First-principles data

formula; space group; functional; result; lab value
TaAl2Ga6NaN10; R3m; HSE; calculated band gap 0.49 eV; -
HgS; I4132; r2SCAN+rVV10; volume 27.5 Å³/atom; HgS (F-43m): volume = 25.05 Å³/atom (diffraction)